DFT results

Crystal & Space group & Functional & Remark & Volume [Å³/atom] & observed \\
\hline
ZnCr2O4 & Fd-3m & r2SCAN & not the ground state & 10.3 & volume = 10.32 Å³/atom (298 K, diffraction) \\